DFT results

YSc$_{2}$InN$_{4}$ in Cmmm / hybrid DFT (HSE06) (remark: without LO-TO splitting) / highest zone-center phonon 646 cm-1
La$_{2}$Sc$_{4}$In$_{3}$Ga$_{3}$ in I4/mmm / r2SCAN+SOC / density of states within about 0.4 eV of the Fermi level 0.624 states/eV per atom / energy of mixing from LaSc2In3 and LaSc2Ga3 in the P4/mmm structure 29.98 meV/atom
NiAgCu$_{2}$ in P2/m / revTPSS / density of states within about 0.2 eV of the Fermi level 0.540 states/eV per atom / mean Fermi velocity 4.779 10⁵ m/s
NbNiCo$_{4}$ in F$\bar{4}$3m / LDA (VWN) / magnetic moment 0.65 μB/atom
MgZnSeTe in R3m / DFT (r2SCAN) / hole mass (harmonic mean over directions) 0.295 m_e
TiMoSi$_{2}$C$_{4}$ in P3m1, external pressure of 8 GPa / optB88-vdW / density of states within about 0.2 eV of the Fermi level 0.261 states/eV per atom
InB$_{4}$NAs$_{4}$ in R3m / DFT (LDA) / theoretical band gap 0.35 eV
L12 MnNi3 in Pm-3m, +1.6% biaxial strain in the (001) plane / DFT (r2SCAN) / magnetic moment 1.40 μB/atom [measured: unstrained MnNi3 (Cu3Au type (L1_2), Pm-3m): saturation moment per atom 1.02 μB]
KNa2LaI6 in R3, +0.5% biaxial strain in the (0001) plane / PBE0 / theoretical band gap 5.28 eV
TaAs in P$\bar{6}$2m / optB88-vdW / lowest optical phonon at the zone centre (negative if imaginary) 30.52 cm⁻¹
ZnYGaSe$_{2}$STe in P1 / DFT-PBEsol / lowest optical phonon at the zone centre (negative if imaginary) 44.35 cm⁻¹
orthorhombic HgO, (001) biaxial strain, ε = -2% / HISS / theoretical smallest direct gap 3.742 eV
TaNb$_{3}$AsBi$_{3}$ in Pmm2 / hybrid DFT (HSE06) / formation energy 0.05 eV/atom
Ga3PAsSb in Imm2 / rSCAN / electron effective mass 0.06 m_e
AgIrS2 in R3m / PET-OMat-S (machine-learned potential) (remark: without LO-TO splitting) / highest zone-center phonon 353 cm-1
NiCu$_{3}$Ag$_{2}$ in P$\bar{3}$m1, uniaxial [0001] strain of -1% / DFT (r2SCAN) / mean transverse strain 0.302 %
RhCu$_{2}$Al$_{4}$ in R$\bar{3}$m / DFT-PBEsol / lowest optical phonon at the zone centre (negative if imaginary) 106.6 cm⁻¹ / resistivity from phonons at 300 K (in the basal plane) 13.38 μΩ cm / resistivity from phonons at 300 K (along c) 17.77 μΩ cm / electron-phonon coupling constant λ 0.495 / electrons' mean free path at 300 K 8.353 nm
CrWCu$_{8}$ in P2/m / DFT-PBEsol / theoretical band gap 0.00 eV
WPtCu in P4/nmm, (110) biaxial strain, ε = -1% / r2SCAN+D3(BJ)+SOC / density of states within about 0.2 eV of the Fermi level 0.408 states/eV per atom / energy relative to the unstrained cell 2.521 meV/atom / mean in-plane stress, positive in tension -2.895 GPa
Nb$_{2}$VRh in P4/mmm, (001) biaxial strain, ε = +1.5% / DFT (r2SCAN) / lattice constant a 3.203 Å / lattice constant c 6.226 Å / density 8.830 g/cm³ / mean distance to the nearest neighbour 2.735 Å / shortest distance from V to its first shell of neighbours 2.722 Å / longest distance from V to its first shell of neighbours 2.722 Å
CaAuZn2Sn in I4mm / optB88-vdW / density of states within about 0.2 eV of the Fermi level 0.451 states/eV per atom
MnAlSi in I4mm / DFT-PBEsol / lattice constant a 3.000 Å / lattice constant c 7.932 Å / density 5.118 g/cm³ / mean distance to the nearest neighbour 2.431 Å
BeO in P63/m / GW (G0W0@HSE06) / theoretical band gap 9.54 eV [measured: BeO (wurtzite, P63mc): band gap 10.6 eV]
Ba4PoTe3 in Pm-3m / r2SCAN+D4 / static dielectric constant 11.5
CsAgO$_{2}$ in C2/c / DFT (LDA) (remark: doubtful: it includes the strain energy of another functional's geometry) / formation energy -0.90 eV/atom
Sr$_{2}$PtH$_{4}$ in I4/mmm, (001) biaxial strain, ε = +2% / optB88-vdW (remark: without LO-TO splitting) / highest zone-center phonon 1984 cm-1
GaVO$_{4}$ in Cmcm / PBEsol+U / transverse speed of sound in a polycrystal 3.624 km/s / elastic Debye temperature 531.2 K
AgCuAl2S4 in I-42m / PET-OMat-S+D3(BJ) (machine-learned potential) / elastic constant C44 29.97 GPa / Poisson's ratio (Hill average) 0.367 / longitudinal speed of sound in a polycrystal 5.510 km/s / transverse speed of sound in a polycrystal 2.529 km/s / elastic Debye temperature 316.1 K
cubic CdF$_{2}$, uniaxial [111] strain of -2.25% / DFT (r2SCAN) / energy relative to the unstrained cell 1.631 meV/atom / uniaxial stress, positive in tension -1.672 GPa
Ag$_{4}$TiTe$_{4}$ in I$\bar{4}$2m, (110) biaxial strain, ε = -1.5% / BLYP / volume 32.6 Å³/atom
C54 RuAl$_{2}$, (001) biaxial strain, ε = -3% / DFT (r2SCAN) / longest distance from Ru to its first shell of neighbours 2.632 Å / strain normal to the (001) plane 1.510 %
Sr4SSe3 in Pmmm, on the lattice of Ba4SSe3 / DD-r2SCANH / theoretical smallest direct gap 4.122 eV